Calculated properties

## FeSiU [Pnma, no. 62]
DFT (PBEsol) results
unit-cell parameter a: 7.223 angstrom
cell length b: 3.833 angstrom
cell length c: 6.398 angstrom
experiment: a = 6.996, b = 4.06, c = 6.856 Å (diffraction, on the paper's own axes)

## CdZnO2 [P3m1]
r2SCANh results
calculated largest energy gap near the Fermi level: 1.019 eV
calculated gap between the highest occupied and lowest unoccupied levels: 1.019 eV